Simulation summary

r²SCAN gives enargite-type Cu3PSe4 a lattice thermal conductivity in its best direction at 300 K by the Boltzmann equation in r2SCAN of 3.43 W/(m K).

r²SCAN gives a (111)-oriented surface of pyrite-type PtBi2 in Pa-3, No. 205 a surface energy of 0.71 J/m2.

r²SCAN+rVV10 predicts that KTaWO6 in Ima2 has a shear modulus of 59 GPa and a Young's modulus of 147 GPa.

HSE06 gives K3NO4 in Pnma a computed least direct gap of 5.41 eV, a density of 2.60 g/cm³ and an energy above competing phases of -57 meV/atom.

r²SCAN gives RbAuO2 in Cmcm, No. 63 a volume of 21.7 Å³/atom. Measurements on it find a volume of 20.89 Å³/atom (diffraction).

r²SCAN predicts that HoFe6Ga6 in Immm, No. 71 has a formation energy of -0.28 eV/atom.

HSE06 predicts that Ag2Ga2TeS3 in C2, No. 5 has a computed least direct gap of 1.92 eV.

r²SCAN+rVV10 gives WTe2 in R3m, No. 160 a lattice thermal conductivity along a at 300 K by the Boltzmann equation in r2SCAN of 27.33 W/(m K), a lattice thermal conductivity along b at 300 K by the Boltzmann equation in r2SCAN of 27.33 W/(m K), a lattice thermal conductivity along c at 300 K by the Boltzmann equation in r2SCAN of 1.95 W/(m K), a free path beyond which half of the heat is carried at 300 K by the Boltzmann equation in r2SCAN of 111.2 nm, a mean lattice thermal conductivity with one isotope of each element at 300 K by the Boltzmann equation in r2SCAN of 19.37 W/(m K) and a share of the heat-carrying phonons' scattering that is by four-phonon collisions at 300 K by the Boltzmann equation in r2SCAN of 3.4 %.

r²SCAN+rVV10 predicts that In2C4As2N2H16Se7 in C2/c, No. 15 has a formation energy of -0.29 eV/atom.

HSE06 with spin-orbit coupling where it matters, averaged at 300 K gives Pb2HfZrO6 in R3 (carriers: holes) a mean hole mass in HSE06 of 0.90 mₑ.

HSE06 predicts that La4PtSe3 in Cmmm, No. 65 has a computed band gap of 0.00 eV.

r²SCAN, from the Fermi surface gives Y4PtZn in F-43m, No. 216 a mean plasma frequency of 1.51 eV.

HSE06 gives BaZnGeSe4 in Ama2, No. 40 a computed band gap of 2.41 eV. In the lab, it shows a band gap of 2.46 eV (powder).

vdW-DF3-opt2 gives MgSb2Te4 in R-3m, No. 166 a formation energy of -0.32 eV/atom.

optB86b-vdW gives BiS2 in C2/m, No. 12 a volume of 23.9 Å³/atom.

r²SCAN+U gives Ba3Fe2TiO8 in Ama2, No. 40 a density of 5.78 g/cm³ and an energy above competing phases of 29 meV/atom.

r²SCAN+U gives ScCrAsO6 in Cc, No. 9 a volume of 10.3 Å³/atom.

Boltzmann equation in r²SCAN+rVV10 gives AgCuHgGeTe4 in I-4, No. 82 (temperature: 150) a mean width of the phonons, as a share of their frequency, at 150 K by the Boltzmann equation in r2SCAN of 1.74 %.

r²SCAN+rVV10 predicts that CdZn2Te3 in Cc, No. 9 has a formation energy of -0.52 eV/atom.

HSE06 gives BaCaTe4 in P4/nbm, No. 125 (remark: without LO-TO splitting) a highest zone-center phonon frequency of 194 cm-1.

r²SCAN+rVV10 gives a (211)-oriented surface of Ga2PbTe in I-42d, No. 122 a surface energy of 0.50 J/m2.

r²SCAN, from the Fermi surface gives HoPdGa in Pnma, No. 62 a mean plasma frequency of 3.99 eV.

r²SCAN predicts that Na6CrF12 in P-1 (remark: the magnetic order is undecided) has a largest atomic moment of 1.03 μB and a magnetisation of 0.00 T.

r²SCAN predicts that a (021)-oriented surface of Sc5Se3 in Pnma, No. 62 has a surface energy of 0.79 J/m2.